Calculated properties

- beta-PbO (space group Pbcm): rVV10 volume 20.0 Å³ per atom [observed: volume 19.22 Å³/atom (diffraction)]
- GaSc2Al3N6 (space group P3m1): LAK theoretical smallest direct gap 2.037 eV
- AgLaCu (space group P4/nmm): GGA-PBEsol resistivity at 300 K 62.7 μΩ cm
- ordered ZnS₀.₇₅Se₀.₁₂₅Te₀.₁₂₅ (space group R3m, no. 160): N12 (remark: doubtful: it includes the strain energy of another functional's geometry) energy of formation -0.67 eV per atom
- BaSrZr2O6 (space group Imm2): HISS volume 14.2 Å³ per atom
- Cu2 Hf1 Rh2 Sc1 Si4 (space group C222, no. 21): GGA-PBEsol longitudinal speed of sound in a polycrystal 5.741 km/s, transverse speed of sound in a polycrystal 2.848 km/s, elastic Debye temperature 390.2 K
- C1 Ge1 Sn2 (space group P6₃mc, no. 186): LDA density of states within about 0.2 eV of the Fermi level 0.165 states/eV per atom
- Cd1 S2 Sn1 (space group R3̄m, no. 166): GGA-PBEsol (remark: doubtful: the gap is so narrow that the bands may be crossed or inverted) theoretical smallest direct gap 0.290 eV
- Al1 Fe2 Ge1 (space group Fm3̄m, no. 225): mBEEF net moment 0.00 μB per atom
- Mg₂SiO₄ (magnesium orthosilicate) (space group P3̄m1, no. 164), +3.6% uniaxial strain along [11-20], other dimensions held: r²SCAN (remark: without LO-TO splitting) top optical phonon 968 cm⁻¹ [observed: unstrained Mg2SiO4 (Fd-3m): highest zone-centre phonon 834 cm⁻¹ (Raman)]
- MgNi5 (space group Cmmm): r²SCAN lattice constant a 3.564 Å, lattice constant b 10.75 Å, lattice constant c 3.547 Å, density 7.763 g/cm³, mean distance to the nearest neighbour 2.458 Å
- ordered In₀.₅Ga₀.₅S (space group Pmn2₁, no. 31), -2.4% uniaxial strain along [010], other dimensions held: r²SCAN energy relative to the unstrained cell 5.840 meV/atom, uniaxial stress, positive in tension -3.534 GPa
- H6 Mg2 Sr1 (space group P4/mmm, no. 123): HSE lowest optical phonon at the zone centre (negative if imaginary) 163.6 cm⁻¹
- Cu2 Ga1 Zr1 (space group P4/mmm, no. 123): HSE (remark: doubtful: it includes the strain energy of another functional's geometry) energy of formation -0.17 eV per atom
- Heusler YCu2In (space group Fm-3m): GGA-PBEsol volume 17.5 Å³ per atom [observed: volume 17.98 Å³/atom (diffraction)]
- Cd1 Se3 Zn2 (space group P3m1, no. 156), at 1.5 GPa: r²SCAN (remark: without LO-TO splitting) top optical phonon 236 cm⁻¹